Simulation summary

The (11-20) surface of SrAu2 in P6/mmm (12.0 Å film) was studied in r2SCAN+rVV10, where its work function equals 3.58 eV.
The (001) surface of Ti6GaAl5 in C2/m (17.8 Å film) was studied in GGA-PBEsol, where its density of states within about 0.2 eV of the Fermi level equals 0.932 states/eV per atom.
The (11-20) surface of NiAs-type CrSb in P63/mmc (8.0 Å film) was studied in GGA-PBEsol, where its density of states within about 0.4 eV of the Fermi level equals 0.634 states/eV per atom, its spin polarisation near the Fermi level equals 41.71 % and its largest spin moment on one atom equals 3.291 μB.
Within GGA-PBEsol, tetragonal FeLaSi in P4/nmm is found to have a volume of 19.2 Å³/atom.
Within HSE06@PBE, an orthorhombic AlGa2P3(1 0 0) slab in Imm2 (7.7 Å thick) is found to have a calculated band gap of 2.01 eV.
Within DFT-LDA, a (100) surface slab of O4PY (about 10 Å thick, with selenium in place of the outermost oxygen) is found to have an electron affinity of 2.86 eV.
Within SevenNet-l3i5 (machine-learned potential), a neutral oxygen vacancy in anatase-type O2Zr in I4_1/amd (30-site supercell, μ_O at the O-rich limit) is found to have a formation energy of 6.22 eV.
a tetragonal IrK4O4(1 0 0) slab in I4/m (7.8 Å thick) was studied in MACE-MPA-0+D3(BJ) (machine-learned potential), where its surface energy equals 0.66 J/m2.
Within GGA-PBEsol, a neutral antimony vacancy (site 2 of 4) in monoclinic Al3AsGa2Sb4 in Cm (30-atom supercell, referenced to the pure elements) (remark: doubtful) is found to have a formation energy of 2.72 eV.
Within HSE06 hybrid DFT, neutral silicon on the germanium site (site 11 of 11) in triclinic Ge11Si in P1 (24-atom host supercell) is found to have a calculated widest gap near the Fermi level of 0.672 eV and a calculated gap between filled and empty levels of 0.672 eV.
a cristobalite-type GeO2(0 0 1) slab in P4_12_12 (7.3 Å thick) was studied in DFT-LDA, where its ionization potential equals 8.10 eV.
Within DFT-LDA, a rhombohedral AsGaInSb(11-20) slab in R3m (8.8 Å thick) is found to have an ionization potential of 4.82 eV.
P substituting for S (site 1 of 6) in Cd5HgS6 in P3m1 (1 in 18) was studied in PET-OMat-S (machine-learned potential), where its substitution energy equals 2.00 eV.
Within GGA-PBEsol, the (11-20) surface of TiWTaC3 in P3m1 (6.2 Å film) is found to have a density of states within about 0.2 eV of the Fermi level of 0.434 states/eV per atom.
a monoclinic Mo5W(1 0 0) slab in P2/m (10.9 Å thick) was studied in GGA-PBEsol, where its work function equals 4.08 eV.
a monoclinic AlGaO3(0 0 1) slab (11.1 Å thick) was studied in HSE06@PBE, where its calculated band gap equals 3.68 eV. In experiments on AlGaO3 (alloy, R-3c), the band gap is 6.45 eV (film, XPS energy-loss onset).